Within DFT (PBEsol), Ca$_2$ZrRuO$_6$ [#123] (cell parameters taken from Sr$_2$ZrRuO$_6$) is found to have a density of states within about 0.2 eV of the Fermi level of 0.488 states/eV per atom.
vacancy-ordered double perovskite rubidium hexachlorostannate(IV) (-1.5% [110] uniaxial strain) was studied in DFT (r2SCAN), where its static dielectric constant equals 6.
Ge3SSe2 [P-3m1] was studied in DFT (PBE), where its volume equals 22 Å³/atom.
SrHfO3 [Cmcm] was studied in DFT (PBE), where its calculated smallest direct gap equals 4.066 eV. Experimentally, SrHfO3 (Pnma) has a band gap of 6.1 eV (film, spectroscopic ellipsometry).
Al$_3$PN$_2$ [#36] was studied in MACE-MPA-0 (machine-learned potential), where its volume equals 13 Å³/atom.
CaBGeN [#129] was studied in vdW-DF-cx, where its density of states within about 0.2 eV of the Fermi level equals 0.144 states/eV per atom.
Within PET-OMat-S (machine-learned potential), HfWGe2Si2 [C2] is found to have a lowest optical phonon at the zone centre (negative if imaginary) of 100.6 cm⁻¹.
Within DFT (r2SCAN), Ti$_2$Nb$_3$CrN$_6$ [#156] (remark: doubtful: it includes the strain energy of another functional's geometry) is found to have a formation energy of -1.3 eV/atom.
Within DFT (PBE), tetragonal zirconium(IV) oxide is found to have a static dielectric constant of 92. In experiments on ZrO2 (P42/nmc), the static permittivity is 26 (tetragonal, ceramic, 298 K, at 100 kHz).
Ti2CoNi3Si6 [Amm2] was studied in DFT (PBE), where its lowest optical phonon at the zone centre (negative if imaginary) equals 94.95 cm⁻¹.
Within DFT (r2SCAN), Na$_2$MoO$_4$ (disodium molybdate) [#227] (-0.5% [001] uniaxial strain) is found to have a lowest optical phonon at the zone centre (negative if imaginary) of 121.3 cm⁻¹, a mean electronic relative permittivity of 2.809, a long-wavelength refractive index (mean over directions) of 1.676 and a birefringence (extraordinary less ordinary index) of -0.003. As measured, unstrained Na2MoO4 (Fd-3m) has a refractive index of 1.714.
MnTe (manganese monotelluride) [#194] was studied in DFT (PBE), where its largest spin moment on one atom equals 3.656 μB. In the lab, it shows an ordered moment of 4.8 μB (hexagonal NiAs type, for Mn, neutron diffraction).